Y8TiN6 in R-3 by r2SCAN -> largest atomic moment 0.27 μB, magnetisation 0.00 T, size of the spin polarisation at Fermi level 0.00 %, lead of parallel spins over the best other order -4 meV per magnetic atom
chalcopyrite AgAlS<sub>2</sub> in I-42d, temperature: 300 by Boltzmann equation in the hybrid HSE06 -> mean lattice thermal conductivity in HSE06 at 300 K 1.43 W/(m K), lattice thermal conductivity in its worst direction at 300 K by the Boltzmann equation in HSE06 1.34 W/(m K), ratio of the best direction's lattice thermal conductivity to the worst's at 300 K by the Boltzmann equation in HSE06 1.10, mean width of the phonons, as a share of their frequency, at 300 K by the Boltzmann equation in HSE06 4.20 %, share of the lattice thermal conductivity that is tunnelling between modes at 300 K by the Boltzmann equation in HSE06 11.79 %
AsCdInS in Pmn2<sub>1</sub> by r2SCAN -> density 5.15 g/cm³, energy above competing phases 19 meV/atom, cohesive energy 2.90 eV/atom
ordered MoTe<sub>0.5</sub>Se<sub>1.5</sub> in P3m1 by rev-vdW-DF2 -> computed least direct gap 1.05 eV; vs lab value: MoTe0.5Se1.5 (alloy, P63/mmc): optical gap 1.42 eV (1 layer, photoluminescence peak)
Te2O5 in P21 by r²SCAN's bands fitted to HSE06's (with spin-orbit coupling) -> band gap of the bands used, in HSE06 with spin-orbit coupling 3.16 eV
ordered Ga<sub>0.25</sub>Al<sub>0.75</sub>N in Pmn2<sub>1</sub> by r2SCAN -> electronic permittivity by r2SCAN 4.47
In4(P2S6)3 in P21/c by phonons at Γ and the response to a field (r²SCAN+rVV10) -> static permittivity, as AMSET was given it 10.0, polar phonon's effective energy 26 meV
Sc3InS6 in C2/c by HSE06 -> computed least direct gap 2.36 eV
O<sub>6</sub>PdSr<sub>4</sub> in R-3c by G0W0 with spin-orbit coupling -> computed band gap 3.7 eV
ordered Hg<sub>0.25</sub>Zn<sub>0.75</sub>Se in P-43m by HSE06 with spin-orbit coupling -> computed band gap 1.5 eV
Ni<sub>6</sub>SnZn in Fm-3m by r2SCAN -> net magnetic moment 0.2 μB/atom
K3BiO4 in P-1 by r2SCAN -> shear modulus 18 GPa, Young's modulus 47 GPa
Ca7Bi3O2 in I4/mmm by r²SCAN+rVV10 -> density 5.25 g/cm³, energy above competing phases 55 meV/atom, cohesive energy 4.16 eV/atom, states at Fermi level 0.34 per eV per atom
Ir<sub>3</sub>Zn<sub>5</sub> in Cmmm by the Boltzmann equation for a metal (r²SCAN, scaled by Ziman's formula, with PBEsol's spin-orbit correction) -> phonon-limited resistivity at 77 K by Ziman's formula in r2SCAN, with any correction for spin-orbit coupling 4.79 μΩ cm
LiSc4Ni3 in I4/mmm by r²SCAN, from the Fermi surface -> mean plasma frequency 3.71 eV
BiLaMn<sub>4</sub>O<sub>12</sub> in P-31m by r²SCAN+U -> density 6.14 g/cm³, energy above competing phases -19 meV/atom
Ag<sub>2</sub>Au<sub>2</sub>In(20-1) surface in C2/c by r2SCAN -> surface energy 0.8 J/m2
CaCdSSe in P3m1 by r²SCAN+rVV10 -> volume 28 Å³/atom
K2ZnGeTe4 in I-42m by r²SCAN with the gap of HSE06, with independent particles -> highest principal long-wave refractive index 2.87, energy of the single oscillator that stands for its dispersion 4.0 eV
rock-salt ScSe by r2SCAN -> formation energy -1.8 eV/atom
CdCu<sub>2</sub>Se<sub>2</sub>SiTe<sub>2</sub> in Fmm2 by r²SCAN's bands fitted to HSE06's (with spin-orbit coupling) -> band gap of the bands used, in HSE06 with spin-orbit coupling 1.08 eV
Cd<sub>2</sub>CuInS<sub>4</sub> in I-42m by HSE06 -> computed least direct gap 1.50 eV
BaNiF4 in Cmc21, temperature: 300, grain: 20, mass of: Ba, mass: 19.0 by Boltzmann equation in r²SCAN+U, with Ba's mass set to 19 (remark: without scattering by spins) -> lattice thermal conductivity along b at 300 K by the Boltzmann equation in r2SCAN+U, with one element's mass changed 1.59 W/(m K), lattice thermal conductivity along c at 300 K by the Boltzmann equation in r2SCAN+U, with one element's mass changed 2.20 W/(m K), mean lattice thermal conductivity in grains of 20 nm at 300 K by the Boltzmann equation in r2SCAN+U, with one element's mass changed 1.44 W/(m K)
Mg3NiO4 in Pm-3m, temperature: 300, grain: 20 by Boltzmann equation in PBEsol -> mean width of the phonons, as a share of their frequency, at 300 K by the Boltzmann equation in PBEsol 0.80 %, share of the lattice thermal conductivity that is tunnelling between modes at 300 K by the Boltzmann equation in PBEsol 1.00 %